DFT results

When the (0001) surface of Fe7Ni2 (P-3m1) (7.3 Å film) is calculated with PBEsol+DMFT, the largest paramagnetic-state d-shell local moment at long times is 2.709 μB and the maximum instantaneous local moment of a d shell is 2.863 μB.
We ran HISS on orthorhombic Co3 Si1 (#63) and found that its theoretical band gap is 0.00 eV. When Co3 Si1 (phase not stated) is measured, the band gap is 0 eV (metallic, no gap).
When Gd substituting for Ba in cubic BaZrO3 (Pm-3m) (25% Gd) is calculated with AM05+U (remark: doubtful), the cell spin magnetic moment is 7.168 μB and the max. atomic spin moment m_s is 6.877 μB.
When RbSb (P21/c) is calculated with SevenNet-0 (machine-learned potential), the E_form is -0.45 eV atom⁻¹. Measurements on RbSb (P212121) find a formation enthalpy of -100 kJ/mol (298.15 K, National Bureau of Standards selected value).
When a (110) film of Sr4Ca3 (about 10 Å thick ({110} on the underlying cubic axes), with Sc for the outermost Ca) is calculated with GGA-PBEsol, the avg. NN distance r_NN is 3.468 Å, the thickness t measured between outermost atomic centres is 6.635 Å and the minimum distance d_min from a substitution site to any atom in the rest of the slab is 3.291 Å.
When tetragonal Ir1 Ta1 (#141) is calculated with DFT-LDA (remark: doubtful: it includes the strain energy of another functional's geometry), the E_form is -0.50 eV atom⁻¹.
We ran GGA-PBEsol on a neutral Nb vacancy (14-fold site) in Nb4Mn5Al (P4/mmm) (40-atom cell, from the pure elements) and found that its defect formation energy is 3.91 eV.
When a substitutional Pt impurity at the Pd site (site 1 of 5) in tetragonal Mg1 Pd14 Sb1 (#123) (substituted fraction x = 1/28) is calculated with PET-MAD-S 1.6 (machine-learned potential), the substitutional energy is -0.21 eV.
When Sb substituting for Sn (4-fold site) in Sr2Mg4Sn3Ge (C222) (1 in 9) is calculated with GGA-PBEsol, the cell length a is 6.677 Å, the b is 6.657 Å, the unit cell dimension c is 11.90 Å, the average distance from the dopant site to its 4 nearest neighbors is 2.815 Å and the relative change in volume per atom is 0.253 %.
When orthorhombic Cu1 Hf2 N4 Y1 (#63) is calculated with GGA-PBEsol, the Debye temperature from elastic constants is 531.2 K.
We ran GGA-PBEsol on triclinic Al4 Cu7 Ga1 (#2) and found that its cell volume per atom is 12.6 A^3/atom.
When the (11-20) surface of V4SnC2Se (P-6m2) (7.7 Å film) is calculated with rev-vdW-DF2, the DOS within ~0.2 eV of E_F is 0.814 states/eV per atom.